First-principles data

1. orthorhombic RbCuZrS3 (Cmcm, orthorhombic): revPBE average volume per atom 24.1 Å³ per atom
2. Heusler Ru2MnGe: PBEsol average volume per atom 13.0 Å³ per atom
3. Zr2InC MAX phase: r²SCANh average volume per atom 18.3 Å³ per atom
4. Pb4Ga4GeS12 (P-421c): OFR2 average volume per atom 23.4 Å³ per atom [expt.: volume = 23.43 Å³/atom (293 K, diffraction)]